Computed values

[PBEsol, from the optical spectrum] YTe (space group Pm-3m), wavelength: 532, thickness: 10: ħω_p (Drude) = 4.31 eV
[GGA-PBEsol] YbZn2 (space group Imma): phonon-limited TCR at 300 K = 0.35 % per K
[HSE] La2YbS4 (space group I-42d, #122): theoretical electronic band gap = 1.73 eV
[linear response in PBEsol] YAgBi2 (space group P4/nmm, #129): electron-phonon coupling strength = 0.33
[r2SCAN+rVV10] NaAs3O4Cl2 (space group P1, #1): ρ = 3.82 g/cm3, energy relative to the most stable decomposition products = 45 meV/atom, atomisation energy per atom = 3.81 eV atom⁻¹
[r2SCANh] infinite-layer SrFeO2 (space group P4/mmm, #123): r²SCANh bandgap Eg = 1.38 eV, ΔEg (smallest vertical gap minus band gap, r²SCANh) = 0.42 eV
[r2SCAN+U] chromium(III) fluoride (space group R-3c, #167): maximum local magnetic moment = 2.40 μB, volume magnetization μ0M = 0.00 T, E(lowest non-FM order) − E(FM) = -7 meV per magnetic atom; vs experiment: ordered moment 3 μB (rhombohedral VF3 type, for Cr, neutron diffraction)
[r²SCAN] LiBC2 (space group Cmcm, #63): ρ = 2.12 g/cm3, energy relative to the most stable decomposition products = 31 meV/atom, atomisation energy per atom = 6.05 eV atom⁻¹
[r²SCAN] LiAg3 (space group Pm-3m, #221): theoretical electronic band gap = 0.00 eV
[r2SCAN+rVV10] LaThN2I (space group I4mm, #107): ρ = 7.31 g/cm3, energy relative to the most stable decomposition products = -56 meV/atom, atomisation energy per atom = 6.25 eV atom⁻¹
[HSE] Rb2SeI2Br4 (space group I4/m, #87): theoretical smallest direct gap = 2.23 eV, theoretical SOC-corrected band gap = 1.77 eV
[PBE linear response, mean field] Rh2FeAl (space group Fm-3m), transition: Curie: TC^MFA (linear response) = 685 K
[r2SCAN, from the optical spectrum] NiAs-type TiSe (space group P63/mmc): ħω_p (Drude) = 2.07 eV
[r²SCAN] chalcopyrite lithium indium telluride: V/N = 33.4 Å3/atom
[r2SCAN+rVV10] LiBiS2 (space group P4/nmm, #129): formation energy per atom = -0.79 eV atom⁻¹
[r²SCAN] CaCoC (space group P4_2/mmc, #131): net magnetization = 0.00 μB/atom
[HSE] Nb3TeBr7 (space group P3m1, #156): theoretical smallest direct gap = 1.50 eV
[r2SCAN+rVV10] vacancy-ordered double perovskite cesium hexabromopalladate(IV) (space group Fm-3m, #225): frequency of the highest optical mode at q = 0 neglecting LO–TO splitting = 251 cm-1, ν (strongest Raman line) = 187 cm-1, absolute Raman efficiency of the dominant line at wavenumbers greater than 50 cm⁻¹ = 10041.0 10⁻⁹ per cm and steradian, total Raman efficiency S_tot for shifts above 50 cm⁻¹ without LO lines = 17655.7 10⁻⁹ per cm and steradian, integrated intensity of the strongest Raman peak relative to the total above 50 cm⁻¹ (LO modes excluded) = 57 %; vs experiment: highest zone-centre phonon 255 cm⁻¹ (powder, far-infrared ATR peak)
[r²SCAN] Zr3P (space group Pnma, #62): net magnetization = 0.00 μB/atom
[r²SCAN] BaSi(BO3)2 (space group R-3, #148): net magnetization = 0.00 μB/atom
[r²SCAN] Rh2Pt (space group Pnma, #62): V/N = 14.2 Å3/atom
[r²SCAN] Li4Rh (space group I4/mmm, #139): frequency of the highest optical mode at q = 0 neglecting LO–TO splitting = 564 cm-1, min. optical phonon freq. = -223 cm-1
[PBEsol, harmonic] PrOs2B2 (space group Fddd): lowest Γ-point optical phonon frequency (PBEsol, negative if imaginary) = 53 cm-1, highest zone-centre vibrational frequency in PBEsol neglecting LO–TO splitting = 798 cm-1, PBEsol frequency of the softest cell-doubling mode (negative values denote imaginary modes) = 45 cm-1, most negative imaginary-mode wavenumber calculated with the PBEsol functional (0 if none) = 0 cm-1, upper edge of the PBEsol phonon spectrum = 798 cm-1, average phonon frequency (PBEsol) = 300 cm-1
[r²SCAN] Lu5Pt3 (space group P6_3/mcm, #193): ρ = 13.74 g/cm3, energy relative to the most stable decomposition products = 27 meV/atom, atomisation energy per atom = 5.94 eV atom⁻¹, DOS at EF = 0.77 per eV per atom
[r²SCAN] CsRh3PbS2 (space group R-3m, #166): V/N = 26.6 Å3/atom
[HSE] Hg2SnCl6 (space group I-4): theoretical electronic band gap = 2.61 eV
[PBEsol, at 300 K with vibrations] Yb2AlGe2 (space group P4/mbm, #127): PBEsol volume at 300 K including vibrational effects = 20.70 Å3/atom
[r2SCAN+rVV10] Pb2I3Br (space group P2_1/m, #11): formation energy per atom = -0.79 eV atom⁻¹
[Boltzmann equation in PET-MAD (on a structure that the potential relaxed and DFT didn't)] CuAlSi2As4 (space group I-4, #82), temperature: 300: phonon MFP at 50% of cumulative κL at 300 K from the Boltzmann transport equation with an MLIP = 289.3 nm
[vdW-DF3-opt2] LiMoN2H (space group P3m1, #156): ρ = 4.56 g/cm3, energy relative to the most stable decomposition products = -10 meV/atom
[HSE] lithium triniobate (space group P2_1/c, #14): theoretical smallest direct gap = 4.80 eV, ρ = 5.00 g/cm3, energy relative to the most stable decomposition products = -3 meV/atom; vs experiment: band gap 3.76 eV (powder, diffuse reflectance)
[r²SCAN] ThPo2O6 (space group Immm, #71): ρ = 9.92 g/cm3, energy relative to the most stable decomposition products = 61 meV/atom, atomisation energy per atom = 5.10 eV atom⁻¹